First-principles data

Q: What does DFT-PBEsol give for Cs2Ca2AsSb in P4mm?
A: The εs is 12.2.

Q: What does DFT-HSE06 give for Ca2ZrGeN4 in P2/m (at 4 GPa)?
A: The cell length a is 5.590 angstrom, the b is 3.153 angstrom, the c is 5.835 angstrom, the density ρ is 5.155 g cm⁻³, the ⟨dNN⟩ is 2.197 angstrom and the mean bond length between the Ge site and its 6 nearest neighbours is 2.152 angstrom.

Q: What does DFT-PBEsol give for ScSbF6 in C2/m?
A: The ΔEf is -3.08 eV per atom.

Q: What does DFT-PBEsol give for ScAu2Sn in P4/mmm?
A: The elastic Debye temperature θD is 212.0 K.

Task: estimate the DFT-PBEsol result for NaMgBN2 in I-4m2 (-0.75% uniaxial strain along [001]).
Answer: volume per atom 14.8 Å³/atom

Task: estimate the DFT-PBEsol result for ZrPdP in P-62m.
Answer: electrical resistivity at 300 K 108.0 μΩ-cm

Q: What does DFT (LDA) give for Al4BAs5 in R3m?
A: The volume per atom is 20.5 Å³/atom.

In experiments on LaNi2As2 (I4/mmm), c = 9.93 Å (tetragonal ThCr2Si2-type, diffraction).
Task: estimate the DFT-r2SCAN result for LaNi2As2 in I4/mmm.
Answer: cell length a 4.114 angstrom, c 10.24 angstrom, density ρ 7.784 g cm⁻³, ⟨dNN⟩ 2.532 angstrom, shortest Ni–neighbor distance in the first coordination shell 2.357 angstrom and maximum first-shell bond length around nickel 2.357 angstrom

Q: What does optB86b-vdW give for Mg5TiSn2 in C222?
A: The ΔEf is -0.09 eV per atom.

Q: What does PET-OMAD-S (machine-learned potential) give for HfPdSi in P-6m2?
A: The ΔEf is -0.87 eV per atom.

Task: estimate the r2SCAN-L result for L21 NbRu2Ga (on the lattice of NbRu2Al).
Answer: density of states N(E) averaged over approximately EF ± 0.2 eV 0.058 states/eV per atom

Q: What does DFT-PBEsol give for La2PdIrAl4 in Amm2?
A: The elastic Debye temperature θD is 250.7 K.

Task: estimate the DFT-r2SCAN result for magnesium acetylide in P42/mnm (remark: without LO-TO splitting).
Answer: highest optical phonon frequency at Γ 1978 1/cm

Q: What does DFT-r2SCAN give for Cd3Sn3BiAs2Sb3 in Cm?
A: The As–neighbour distance averaged over the 4 closest atoms is 2.599 angstrom and the Bi–neighbour distance averaged over the 4 closest atoms is 2.852 angstrom.

Q: What does DFT (LDA) give for ordered SnSe0.5S1.5 in R-3m?
A: The calculated Eg^dir is 0.616 eV.

Q: What does PET-OMAD-S (machine-learned potential) give for InSi5 in P4/mmm?
A: The elastic stiffness constant C44 is 5.94 GPa and the Poisson's ratio νH in the Hill approximation is 0.395.